Simulation summary

BaLaCuSe3 (Cmcm) was studied in HSE06 (remark: without LO-TO splitting), where its ω_max(Γ) equals 183 cm-1.
Cu2MnTiS2Se2 (Fmm2) was studied in HSE06 (remark: not the ground state; without LO-TO splitting), where its ω_max(Γ) equals 403 cm-1.
Within PBEsol, HfZrP2S2 (Imm2) (on the lattice of HfZrAs2S2) (remark: without LO-TO splitting) is found to have an ω_max(Γ) of 333 cm-1.
Within LDA, MgZrAuZn (F-43m) (remark: without LO-TO splitting) is found to have an ω_max(Γ) of 266 cm-1.
Within PBEsol, AgCr2BiF8 (I422) (remark: without LO-TO splitting) is found to have an ω_max(Γ) of 476 cm-1.
Within HSE06, SrYScTe4 (P2/m) (+1.6% biaxial strain in the (001) plane) (remark: without LO-TO splitting) is found to have an ω_max(Γ) of 223 cm-1.
Within PBEsol, RuNi2Al3 (P4/mmm) (remark: without LO-TO splitting) is found to have an ω_max(Γ) of 381 cm-1.
CsLuTeSe (R3m) was studied in PBEsol (remark: without LO-TO splitting), where its ω_max(Γ) equals 157 cm-1.
Li2Ga2Se3Te (C2) (-1% biaxial strain in the (010) plane) was studied in PBEsol (remark: without LO-TO splitting), where its ω_max(Γ) equals 349 cm-1.
Within PBEsol, zircon-type HfSiO4 (+1.5% biaxial strain in the (001) plane) (remark: without LO-TO splitting) is found to have an ω_max(Γ) of 987 cm-1. Experiment gives unstrained HfSiO4 (I41/amd) a highest zone-centre phonon of 1022 cm⁻¹ (powder, Raman spectroscopy).
Within HSE06, CsSiS3 (P-1) (remark: doubtful: the cell's symmetry or starting geometry may have kept it from a lower structure; without LO-TO splitting) is found to have an ω_max(Γ) of 573 cm-1.
Within r²SCAN, CrMn2Ni (Fm-3m) (+3.6% biaxial strain in the (001) plane) (remark: without LO-TO splitting) is found to have an ω_max(Γ) of 272 cm-1.
Within PBEsol, LaAuSe2 (C2/m) (-2% biaxial strain in the (001) plane) (remark: without LO-TO splitting) is found to have an ω_max(Γ) of 233 cm-1.
CsRb2InBr3Cl (Pm) (-0.8% biaxial strain in the (001) plane) was studied in r²SCAN (remark: without LO-TO splitting), where its ω_max(Γ) equals 138 cm-1.
Within PBEsol, MgCd2O3 (P-3m1) (remark: without LO-TO splitting) is found to have an ω_max(Γ) of 496 cm-1.
Within MACE-MPA-0 (machine-learned potential), MgScZr (P4/nmm) (remark: without LO-TO splitting) is found to have an ω_max(Γ) of 215 cm-1.
L12 TiAl3 (+4.5% shear strain between [110] and [001]) was studied in optB86b-vdW (remark: without LO-TO splitting), where its ω_max(Γ) equals 363 cm-1.
LaYV2O8 (I-4) was studied in r²SCAN (remark: without LO-TO splitting), where its ω_max(Γ) equals 848 cm-1.
Within r²SCAN, Cd3PbTe4 (Pmm2) (on the lattice of Cd3HgTe4) (remark: without LO-TO splitting) is found to have an ω_max(Γ) of 165 cm-1.
RbCa2TaO5 (Immm) was studied in PET-OMat-S (machine-learned potential) (remark: without LO-TO splitting), where its ω_max(Γ) equals 703 cm-1.
Within r²SCAN, Ag2InSnSb2 (R3m) (-0.75% uniaxial strain along [0001]) (remark: without LO-TO splitting) is found to have an ω_max(Γ) of 136 cm-1.
Within r²SCAN, BaSr2CaTe4 (P2/m) (+1% biaxial strain in the (100) plane, other dimensions held) (remark: without LO-TO splitting) is found to have an ω_max(Γ) of 162 cm-1.
Within SevenNet-l3i5 (machine-learned potential), Ba2Ag2S2Se (C2/m) (+3% biaxial strain in the (001) plane) (remark: without LO-TO splitting) is found to have an ω_max(Γ) of 196 cm-1.
Within r2SCAN+D3(BJ), CaZnOS (P63mc) (-1.5% uniaxial strain along [11-20]) (remark: without LO-TO splitting) is found to have an ω_max(Γ) of 632 cm-1.